[PBE+D3(BJ)] VZrS2Se2 (P-3m1, No. 164), +3% biaxial strain parallel to (0001): theoretical energy band gap = 0.0 eV
[GGA-PBEsol] NiPtCu (P3m1): mass per unit volume = 14.01 g/cm3, average nearest-neighbor distance = 2.514 Å, cell parameter a = 2.640 Å, c lattice constant = 6.233 Å, ⟨dNN⟩ (Ni site, 12-fold coordination) = 2.589 Å
[PET-OMat-S (machine-learned potential)] Fe2PtNi (Cmmm, No. 65): lowest Γ-point phonon frequency excluding acoustic modes (imaginary reported as negative) = 113.3 cm^-1
[GGA-PBE] CdSbScS4 (I-4, No. 82): electron effective mass = 0.60 m₀
[r²SCAN] YScTa2Ga4As4 (C222, No. 21), uniaxially strained by +1% along [100]: electronic density of states near the Fermi level (within about 0.4 eV) = 0.394 states/eV per atom
[GGA-PBEsol] In5P4Sb (R3m, No. 160), -3% biaxial strain parallel to (0001): theoretical energy band gap = 0.0 eV
[GGA-PBEsol] O3-type NaCrO2, uniaxially strained by -2% along [1-100] (remark: not the ground state): cell parameter a = 2.945 Å, c lattice constant = 15.85 Å, mass per unit volume = 4.422 g/cm3, average nearest-neighbor distance = 2.076 Å, shortest Cr nearest-neighbour distance = 1.989 Å, maximum first-shell bond length around chromium = 2.006 Å; vs experimental value: unstrained NaCrO2 (α-NaFeO2 type, R-3m): a = 2.968, c = 15.94 Å
[DFT-LDA] baddeleyite-type TiO2 (P21/c): cell volume per atom = 9 Å^3/atom; vs experimental value: volume 8.68 Å³/atom (diffraction)
[SevenNet-l3i5 (machine-learned potential)] wurtzite MgTe (P63mc): bulk elastic modulus = 31 GPa
[GGA-PBE] TaNb5Mo6Al4 (C2, No. 5), -1.2% biaxial strain parallel to (001): strain energy per atom = 6.668 meV atom⁻¹, direction-averaged in-plane stress σip (positive for tension) = -5.177 GPa
[DFT-LDA] Al2PAs (P-4m2, No. 115): theoretical min. direct gap = 1.382 eV
[PBE0] TiSiN2O (Cc), at 8 GPa: theoretical min. direct gap = 4.986 eV
[LAK] β-SnSe (Cmcm), +1.5% biaxial strain in the (010) plane (remark: doubtful): electron effective mass = 0.22 m₀
[r2SCAN+D3(BJ)] NbMo2S3Se3 (P3m1, No. 156), +2.25% biaxial strain parallel to (0001): cell parameter a = 3.367 Å, c lattice constant = 18.43 Å, mass per unit volume = 5.670 g/cm3, average nearest-neighbor distance = 2.485 Å, shortest Nb nearest-neighbour distance = 2.463 Å, maximum first-shell bond length around niobium = 2.590 Å
[GGA-PBE] Ti3C2Al (P63/mmc): mass per unit volume = 4.224 g/cm3, average nearest-neighbor distance = 2.234 Å, cell parameter a = 3.078 Å, c lattice constant = 18.65 Å, ⟨dNN⟩ (Al site, 6-fold coordination) = 2.903 Å; vs experimental value: density 4.2 g/cm³ (312 MAX phase), a = 3.08, c = 18.58 Å
[WC] In2GaN3 (Imm2) (remark: doubtful: the gap is so narrow that the bands may be crossed or inverted): theoretical min. direct gap = 0.023 eV